Calculated properties

Crystal & Space group & Case & Method & Remark & Ionisation energy [eV] & measured \\
\hline
hexagonal HfSe$_2$ (hafnium diselenide) & P6$_3$/mmc, No. 194 & sheet, 2 monolayers & r2SCAN & - & 6.39 & - \\
ceria (CeO2) & Fm-3m & (111) surface, 9.5 Å film & HSEsol & - & 7.27 & CeO2 (Fm-3m): ionisation energy 7.7 eV (film, (111) face, photoelectron spectroscopy) \\
BeZn2SSe2 & P3m1 & (11-20) surface, 7.6 Å film & HSE06 & - & 6.50 & - \\
InGaN2 & Cm & (010) surface, 6.7 Å film & r²SCAN+D3(BJ) & - & 5.67 & - \\
orthorhombic TiO$_2$ (titanium dioxide) & Pnma, No. 62 & (010) surface, film 5.7 angstroms in thickness & LDA & - & 8.13 & TiO2 (anatase, I41/amd): ionisation energy 7.3 eV (valence band maximum relative to vacuum) \\
galena (PbS) & Fm-3m & (001) surface, 9.0 Å film & AM05 & - & 4.37 & PbS (Fm-3m): ionisation energy 5 eV (photoemission threshold) \\
tetragonal ordered In$_{0.8}$Ga$_{0.2}$P$_{0.2}$As$_{0.8}$ (100) surface & I$\bar{4}$m2, No. 119 & film 4.2 angstroms in thickness & AM05 & - & 4.99 & - \\
ScAlSb2 & R3m & (11-20) surface, 8.9 Å film & LDA & doubtful: the cells may differ in a second way, such as a distortion that only some of them made, so their differences needn't come from the stated change & 5.22 & - \\
monoclinic Al$_3$YN$_4$ (100) surface & C2/m, No. 12 & film 19.8 angstroms in thickness & SCAN & - & 3.74 & - \\
cubic AlN (aluminum nitride) & F$\bar{4}$3m, No. 216 & (110) surface, film 6.2 angstroms in thickness & PBE & - & 5.74 & AlN (P63mc): ionisation energy 9.5 eV (air-exposed epitaxial film, unchanged after sputter and anneal, synchrotron ARUPS) \\
trigonal PbCa$_2$F$_6$ (10$\bar{1}$0) surface & P$\bar{3}$m1, No. 164 & film 7.0 angstroms in thickness & PBE & - & 6.98 & - \\
tetragonal LiCsTeO$_4$ (100) surface & I$\bar{4}$, No. 82 & film 9.1 angstroms in thickness & PBE+D3(BJ) & - & 6.72 & - \\
Zn2PI & R3m & (11-20) surface, 4.0 Å film & PBE & - & 5.85 & - \\
monoclinic ordered Ga$_{0.5}$Al$_{0.5}$As (010) surface & Cm, No. 8 & film 6.0 angstroms in thickness & PBEsol & - & 5.21 & - \\
hexagonal Sn$_2$SbBr (11$\bar{2}$0) surface & P$\bar{6}$m2, No. 187 & film 4.3 angstroms in thickness & HSE06 & - & 4.80 & - \\
BiSbSeTe$_2$ & - & neutral vacant tellurium site (VTe) (site 3 of 4) in a sheet, 20-atom supercell & r2SCAN & doubtful & 5.00 & - \\
monoclinic SnIn$_2$SiO$_7$ (010) surface & Cm, No. 8 & film 8.9 angstroms in thickness & PBEsol & - & 7.05 & - \\
rhombohedral ordered In$_{0.4}$Ga$_{0.4}$Al$_{0.2}$As (11$\bar{2}$0) surface & R3m, No. 160 & film 4.1 angstroms in thickness & PBEsol & - & 5.29 & - \\
W2S3Se & Cm & sheet, 1 layer & PBE & - & 5.47 & - \\
akimotoite (MgSiO3) & R-3 & (0001) surface, 13.7 Å film & revTPSS & - & 4.88 & - \\
W2SSe3 & P2/m & sheet, 2 layers & PBE & - & 5.12 & - \\
monoclinic ordered Hf$_{0.5}$Ti$_{0.5}$O$_2$ (010) surface & Pc, No. 7 & film 10.5 angstroms in thickness & LAK & - & 8.36 & - \\
Sn2PtS3Se3 & Cm & sheet, 1 layer & r²SCAN+rVV10 & doubtful & 6.05 & - \\
zinc-blende InSb & F-43m & (110) surface, 7.0 Å film & r2SCAN & - & 4.81 & ionisation energy 4.84 eV (single crystal, (110) face, 1x1 surface) \\